Calculated properties

compound; symmetry; system; lab value; theory; volume [Å³ per atom]
WMoO₆; Pmm2; +0.75% uniaxial strain along [001]; -; DFT (LDA); 14
Ge₂SbGaTe₅; P3m1; +1.5% biaxial strain in the (0001) plane; -; rev-vdW-DF2; 29
M'-LuTaO4; P2/c; -; volume 11.92 Å³/atom (diffraction); DFT-PBEsol; 12
GaAlO3; R-3; at 4 GPa; -; DFT-PBE; 9